* 2H-zinc sulfide, at p = 7.5 GPa: GW (G0W0@PBE) computed energy band gap 3.8 eV [measured: ZnS (2H, P63mc) at ambient pressure: band gap 3.91 eV (2 K, gap at Gamma)]
* cesium hexachlorotitanate (Cs2TiCl6) in Fm-3m: PBE0 computed energy band gap 4.3 eV [measured: Cs2TiCl6 (Fm-3m): optical gap 2.54 eV (film, optical absorption onset)]
* CuPt-type In0.5Al0.5P: PBEsol computed energy band gap 1.3 eV [measured: In0.5Al0.5P (alloy, F-43m): smallest direct gap 2.61 eV (film, 6e+17 carriers per cm³, p-type cladding layer in laser structure, photoreflectance)]
* 2H-silicon carbide: PBE0 computed energy band gap 3.9 eV [measured: band gap 3.2 eV (2H)]
* cristobalite-type boron phosphate, at p = 3 GPa: PBEsol computed energy band gap 7.5 eV
* ordered AlSb0.25P0.75 in P-43m: PBE+D3(BJ) computed energy band gap 0.5 eV
* ordered Ga0.5Sc0.5N in P3m1: PBEsol computed energy band gap 2.4 eV
* HT-lithium cobalt oxide: mBJ computed energy band gap 3.9 eV
* PtS in P42/mmc, +3% uniaxial strain along [001]: LDA (VWN) computed energy band gap 0.2 eV [measured: unstrained PtS (P42/mmc): band gap 0.64 eV (thermal gap)]
* As2Cd2Sr in P-3m1: GLLB-SC computed energy band gap 0.9 eV
* Sr3La in Pm-3m: r²SCAN computed energy band gap 0.0 eV
* CuAu-ordered In0.5Ga0.5P in P-4m2: MS2 computed energy band gap 1.4 eV [measured: In0.5Ga0.5P (phase not stated): band gap 1.83 eV (p-type)]
* delafossite copper aluminum oxide in R-3m: GW (G0W0@PBE) computed energy band gap 3.2 eV
* antifluorite lithium telluride, +1.2% axial strain in the [111] direction: PBEsol computed energy band gap 2.3 eV
* ordered Mg0.5Zn0.5O in P-6m2, ε_biax = -3% in the (0001) plane: PBEsol computed energy band gap 1.5 eV [measured: Mg0.5Zn0.5O (alloy): band gap 4.5 eV (film)]
* carbon (C) in R-3m, ε_biax = -3% in the (0001) plane: PBE computed energy band gap 0.0 eV [measured: unstrained C (diamond, Fd-3m): band gap 5.5 eV (298 K)]
* γ′-Co3Ta, -1% axial strain in the [001] direction: PBE computed energy band gap 0.0 eV
* 2H-germanium carbide: B3LYP computed energy band gap 4.1 eV
* CMoTi in R3m, in the unit cell of WMoC: WC computed energy band gap 0.0 eV
* zinc-blende ZnSe in F-43m: GW (G0W0@PBE) computed energy band gap 2.4 eV [measured: band gap 2.7 eV (p-type)]
* 3C-gallium phosphide, (111) plane strained biaxially by -3%, remaining dimensions unchanged: HSE06 computed energy band gap 2.0 eV [measured: unstrained GaP (zincblende, F-43m): band gap 2.3 eV (300 K)]
* galena (PbS) in Fm-3m, at 1.5 GPa: GW (G0W0@PBEsol) computed energy band gap 0.7 eV [measured: PbS (Fm-3m) at ambient pressure: band gap 0.41 eV (direct)]
* MgMoN2 in P63/mmc, at 8 GPa: HSE06@PBE computed energy band gap 1.4 eV
* cubic strontium fluoride in Fm-3m, ε_biax = -2.4% in the (001) plane: HSE06@PBE computed energy band gap 9.1 eV